Measurements on SrGa2Te4 (Cccm) find a volume of 32.54 Å³/atom (diffraction). When SrGa2Te4 [I422] is calculated with r2SCAN+rVV10, the atomic volume is 32.6 Å^3/atom.

We ran r2SCAN+rVV10 on ZnNb7S16 [P2/c, no. 13] and found that its atomic volume is 19.8 Å^3/atom.

When K2RuH6 [Fm-3m, no. 225] is calculated with r2SCAN+rVV10, the atomic volume is 15.3 Å^3/atom.

We ran r2SCAN on AuSbTe [P2_13, no. 198] and found that its atomic volume is 26.9 Å^3/atom.

We ran r2SCAN on Li3Ti3Mo4Si4N16 [P-3m1, no. 164] and found that its atomic volume is 10.0 Å^3/atom.

We ran r2SCAN+rVV10 on Mg2ZnBeTe4 [Pc, no. 7] and found that its atomic volume is 29.1 Å^3/atom.

Measurements on Ba2OTe (P4/nmm) find a volume of 31.49 Å³/atom (200 K, diffraction). We ran r2SCAN on Ba2OTe [P4/nmm] and found that its atomic volume is 32.4 Å^3/atom.

When YIn(BO3)2 [R-3, no. 148] is calculated with HSE06, the atomic volume is 11.2 Å^3/atom.